Within r2SCAN meta-GGA, B1 Fe3 Si4 in I4/mcm is found to have a volume of 11.4 Å³ per atom.
Within r2SCAN+rVV10, O4 Sc2 Sn1 in C2/c is found to have a volume of 14.3 Å³ per atom.
Mo2 O6 Sr1 in R-3 was studied in r2SCAN meta-GGA, where its volume equals 15.3 Å³ per atom.
Hg1 O7 Sb2 Sr1 in P4<sub>1</sub>22 was studied in HSE06 hybrid DFT, where its volume equals 13.1 Å³ per atom.
Within r2SCAN meta-GGA, Co1 Mn1 Rh1 Si1 in F-43m is found to have a volume of 12.2 Å³ per atom.
Within r2SCAN+rVV10, Au5 S4 Sb1 in Cm is found to have a volume of 22.9 Å³ per atom.
Fe17 O32 Rb13 in C2 was studied in r2SCAN+U, where its volume equals 17.0 Å³ per atom.
Cu1 Ir1 Si2 in Pmn2<sub>1</sub> was studied in r2SCAN meta-GGA, where its volume equals 13.8 Å³ per atom.
Within r2SCAN+rVV10, ScAlZrSe5 in P21/m is found to have a volume of 25.6 Å³ per atom.
WMn2B2 in Amm2 was studied in r2SCAN meta-GGA, where its volume equals 10.2 Å³ per atom.
Within r2SCAN meta-GGA, Cu1 Pd5 V2 in Cmmm is found to have a volume of 14.2 Å³ per atom.
Within r2SCAN+rVV10, Ge1 Sb2 Se7 in P-1 is found to have a volume of 27.0 Å³ per atom.
Ag4MnO3S in P1 was studied in r2SCAN+rVV10, where its volume equals 14.7 Å³ per atom.
Within r2SCAN meta-GGA, Ag1 Ga1 O5 Si1 in P4/nmm is found to have a volume of 11.8 Å³ per atom.
Ba4 Mo2 O12 Tc1 in R-3m was studied in HSE06 hybrid DFT, where its volume equals 13.8 Å³ per atom.
Within r2SCAN meta-GGA, Si1 Zr6 in Cmme is found to have a volume of 21.8 Å³ per atom.
B48 Mn3 Si8 in Pm was studied in r2SCAN meta-GGA, where its volume equals 9.4 Å³ per atom.
Ba2 F7 In1 in Pnma was studied in r2SCAN meta-GGA, where its volume equals 16.1 Å³ per atom.
Within r2SCAN+rVV10, Co1 Mn3 Sb5 in Cmc2<sub>1</sub> is found to have a volume of 20.8 Å³ per atom.
Cu1 In1 N4 Si1 Sn2 in Pm was studied in r2SCAN+rVV10, where its volume equals 18.1 Å³ per atom.
Within r2SCAN+U, SrTi3O4 in P-1 is found to have a volume of 13.6 Å³ per atom.
Bi2 Ca1 S6 Zr1 in C2 was studied in r2SCAN meta-GGA, where its volume equals 26.7 Å³ per atom.
hexagonal yttrium hydroxide in P6<sub>3</sub>/m was studied in r2SCAN+rVV10, where its volume equals 8.5 Å³ per atom. Measurements on Y(OH)3 (P63/m) find a volume of 8.59 Å³/atom (diffraction).
Ag4 O5 Ru1 in P-1 was studied in r2SCAN meta-GGA, where its volume equals 13.8 Å³ per atom.
Within r2SCAN meta-GGA, As1 Mn1 Tl1 in P4/nmm is found to have a volume of 24.5 Å³ per atom.
Within r2SCAN meta-GGA, Be1 H6 Rb2 Sr1 in Pmc2<sub>1</sub> is found to have a volume of 17.1 Å³ per atom.
Bi4 Te5 in C2/m was studied in HSE06+D3, where its volume equals 31.8 Å³ per atom.
Ca1 Co5 Mn2 in P6<sub>3</sub>/mmc was studied in r2SCAN meta-GGA, where its volume equals 14.1 Å³ per atom.
Within r2SCAN meta-GGA, Al1 Ge1 N3 Zn1 in Pna2<sub>1</sub> is found to have a volume of 11.0 Å³ per atom.
Al6 C6 Cr6 Mn2 Y3 Zr1 in Cm was studied in r2SCAN meta-GGA, where its volume equals 13.6 Å³ per atom.
Within r2SCAN+rVV10, α-lanthanum metaborate is found to have a volume of 10.4 Å³ per atom. As measured, it has a volume of 10.60 Å³/atom (diffraction).
Within r2SCAN+U, Cu1 F4 V1 in Cmmm is found to have a volume of 12.2 Å³ per atom.